Calculated properties

Task: estimate the GGA-PBE result for RbAlHf₂S₅O in Amm2.
Answer: theoretical band gap 1.06 eV

Task: estimate the GW (G0W0 from PBEsol) result for rock-salt magnesium sulphide (biaxial ε∥ = -2%, (001) plane).
Answer: theoretical band gap 4.15 eV

In experiments on unstrained Rb2TeI6 (P4/mnc), the optical gap is 1.43 eV (optical).
Task: estimate the HSE06@PBE result for cubic vacancy-ordered double perovskite rubidium hexaiodotellurate (in the unit cell of Cs₂TeI₆).
Answer: theoretical band gap 1.95 eV

Q: What does LDA (VWN) give for ScInN2 in I41/amd?
A: The theoretical band gap is 1.53 eV.